First-principles data

| Crystal | System | Theory | Computed band gap [eV] | observed |
|---|---|---|---|---|
| Cr3Si-type V$_{3}$Ge | ε_[110] = -1.2%, uniaxial | WC | 0.0 | unstrained V3Ge (Pm-3n): band gap 0 eV (a metal, no gap) |